DFT results

When Mn$_6$AlGaC$_2$ (space group No. 225) is calculated with r²SCAN, the magnetic moment per atom is 1.66 Bohr magnetons per atom.

We ran LDA on WC-type TaC and found that its enthalpy of formation is -0.24 eV/atom. Experiment gives TaC (Fm-3m) a formation enthalpy of -34 kcal/mol (298 K).

We ran LDA on Pt$_2$Ni$_2$GeSi (space group No. 8) and found that its density of electronic states g(E) within roughly 0.4 eV on either side of the Fermi level is 0.337 states/eV per atom.

When MgGe$_2$ZrO$_5$ (space group No. 156) (+1.5% biaxial (0001) strain at constant perpendicular cell length) is calculated with optB88-vdW, the hole eff. mass (directional harmonic avg.) is 4.118 m_e.

We ran MACE-MPA-0 (machine-learned potential) on FeSi$_2$ (space group No. 123) and found that its V/N is 12.6 Å³/atom. Experimentally, FeSi2 (P4/mmm) has a volume of 12.47 Å³/atom (diffraction).

When Fe$_2$CoNi$_2$ (space group No. 166) is calculated with MACE-MPA-0 (machine-learned potential), the V/N is 11.5 Å³/atom.

We ran PBEsol on MnFePt (space group No. 156) (remark: not the ground state) and found that its enthalpy of formation is 0.08 eV/atom.

We ran PET-OMat-S (machine-learned potential) on NiCuZn$_2$ (space group No. 47) (biaxially strained by +2.4% in the (010) plane) and found that its lowest zone-center optical phonon frequency (negative if imaginary) is 137.2 cm⁻¹.

When CdHgSSe (space group No. 160) (uniaxial [0001] strain of +2.4%, laterally clamped) is calculated with Stillinger-Weber (force field) (remark: without LO-TO splitting), the top zone-centre optical mode is 336 cm⁻¹.

When La$_2$BiAlO$_6$ (space group No. 123) is calculated with r²SCAN, the enthalpy of formation is -2.64 eV/atom.

We ran PBE+D3(BJ) on Bi4Te2Se (space group R-3m) (+0.8% uniaxial strain along [1-100]) (remark: without LO-TO splitting) and found that its top zone-centre optical mode is 139 cm⁻¹.

When SiGe (space group No. 194) ([11$\bar{2}$0] axis strained uniaxially by -1.2%) is calculated with GFN1-xTB (tight binding), the lowest zone-center optical phonon frequency (negative if imaginary) is 49.79 cm⁻¹.